Computed values

With SevenNet-l3i5 (machine-learned potential), we obtain for AuBr2ClCs [No. 8] (under 1 GPa pressure) (remark: doubtful) a volume of 32.8 Å³ per atom.

Calculations on CuAl2-type AgIn2 (+3.6% equibiaxial strain in (100)) with DFT (PBE) (remark: doubtful) yield an energy relative to the unstrained cell of 12.05 meV/atom.

Calculations on Co2Fe5Ni2Pd [No. 123] with vdW-DF-C09 yield a magnetic moment of 1.88 μB per atom.

With DFT (PBEsol), we obtain for SnAsGe2 [Pmm2] a lattice constant a of 5.365 Å, a lattice constant b of 5.388 Å, a lattice constant c of 2.891 Å, a density of 6.734 g/cm³ and a mean distance to the nearest neighbour of 2.757 Å.

Calculations on AgCl6Cs2Sc [No. 164] with HSE06 hybrid DFT yield a computed smallest direct gap of 4.462 eV.

Calculations on Ge9Si7 [No. 6] with GFN1-xTB (tight binding) yield a volume of 23.2 Å³ per atom.

With r²SCAN+D3(BJ), we obtain for W2Re2SSe7 [P3m1] a computed band gap of 0.00 eV.

Calculations on RhRu11 [No. 38] (+1.2% equibiaxial strain in (010)) with r2SCAN meta-GGA yield a computed band gap of 0.00 eV.

With rVV10, we obtain for AlB2N3 [No. 155] (under 2 GPa pressure) a change in volume of -5.423 %.

Calculations on YGaAl2O6 [R32] (R3 order with 25% unlike pairs) with HSE06@PBE yield a computed band gap of 4.36 eV.

With GLLB-SC, we obtain for GeO3Ti [No. 99] a hole mass (harmonic mean over directions) of 0.699 m_e.

When Se2Sn (P-3m1) is measured, the formation enthalpy is -124.7 kJ/mol, or -0.4308 eV/atom (298 K). With PBE+D3(BJ), we obtain for CdI2-type Se2Sn a formation energy of -0.37 eV per atom.

With DFT (PBEsol), we obtain for GePdRuSi [No. 4] a density of states within about 0.2 eV of the Fermi level of 0.153 states/eV per atom.

With r2SCAN meta-GGA, we obtain for Li2NbO6Ta [No. 123] (remark: without LO-TO splitting) a highest zone-center phonon of 920 cm⁻¹.

Calculations on Si5Sn [No. 156] with GFN1-xTB (tight binding) yield an elastic constant C44 of 30.62 GPa.

With r2SCAN meta-GGA, we obtain for β-N2SZr2 (under uniaxial strain of -3% in the [1-100] direction) a hole mass (harmonic mean over directions) of 0.481 m_e, an energy relative to the unstrained cell of 8.044 meV/atom and a uniaxial stress, positive in tension of -5.803 GPa.

In experiments on unstrained AlF6K2Na (Fm-3m), the volume is 13.36 Å³/atom (diffraction). Calculations on AlF6K2Na [No. 225] (+2% equibiaxial strain in (111)) with PET-MAD-S 1.6 (machine-learned potential) yield a volume of 13.5 Å³ per atom.

Experiment gives SrCoO3 (cubic perovskite, Pm-3m) a = 3.855 Å. Experiment gives SrCoO3 (perovskite, Pm-3m) a density of 5.605 g/cm³ (from unit-cell volume). With DFT (PBE), we obtain for cubic perovskite SrCoO3 [Pm-3m] (spins ferromagnetic) a lattice constant a of 3.838 Å, a density of 5.714 g/cm³ and a mean distance to the nearest neighbour of 2.078 Å.

With DFT (PBE), we obtain for B2 AlFe a magnetic moment of 0.39 μB per atom.

Calculations on CuHfO4Sr [No. 107] (under 2.5 GPa pressure) with DFT (PBEsol) yield a change in volume of -1.591 %.

Calculations on Be2Mn [No. 194] (+0.8% equibiaxial strain in (0001)) with PET-MAD-S 1.6 (machine-learned potential) yield a volume of 8.2 Å³ per atom.

In the lab, unstrained O5Ta2 (Amm2) shows a band gap of 4.0 eV (powder, diffuse reflectance). With HSE06@PBE, we obtain for O5Ta2 [No. 65] (under uniaxial strain of +1% in the [010] direction) a computed smallest direct gap of 4.566 eV.

Calculations on Br2Cl2GaIn [No. 12] (-2% equibiaxial strain in (100)) with rev-vdW-DF2 yield an energy relative to the unstrained cell of 3.882 meV/atom and a mean in-plane stress, positive in tension of -1.084 GPa.

With DFT (PBEsol), we obtain for Zn4Te3Se [P-43m] a volume of 26.5 Å³ per atom.

With DFT (PBEsol), we obtain for Pb3Si [P-6m2] a density of states within about 0.2 eV of the Fermi level of 0.589 states/eV per atom.

Calculations on NbP2Ta [No. 44] (Imm2 site ordering, fraction of unlike pairs = 50%) with DFT (PBE) yield a lattice constant a of 3.348 Å, a lattice constant b of 3.335 Å, a lattice constant c of 34.25 Å, a density of 8.751 g/cm³ and a mean distance to the nearest neighbour of 2.537 Å.

Calculations on Cl6Mg2Zn [No. 12] ((001) plane strained biaxially by +2%, remaining dimensions unchanged) with HSE06@PBE yield a computed band gap of 5.93 eV.

With PET-OMat-S (machine-learned potential), we obtain for AsB4N3 [No. 156] a formation energy of -0.37 eV per atom.

Measurements on BrCu (F-43m) find a band gap of 3.08 eV (direct). With DFT-LDA, we obtain for gamma-BrCu (starting from the zincblende phase) a computed band gap of 0.44 eV.

With r2SCAN meta-GGA, we obtain for GaInO3 II a lowest optical phonon at the zone centre (negative if imaginary) of 86.70 cm⁻¹, a mean electronic relative permittivity of 4.093 and a long-wavelength refractive index (mean over directions) of 2.023.

With DFT (PBEsol), we obtain for NbSi4TaV2 [No. 47] (under 12 GPa pressure) a longest distance from Si to its first shell of neighbours of 2.842 Å and a change in volume of -5.853 %.

When unstrained O2Ti (anatase, I41/amd) is measured, the smallest direct gap is 3.98 eV (experiment quoted from earlier work). With mBJ, we obtain for anatase O2Ti (-1.5% equibiaxial strain in (100)) a computed smallest direct gap of 3.548 eV.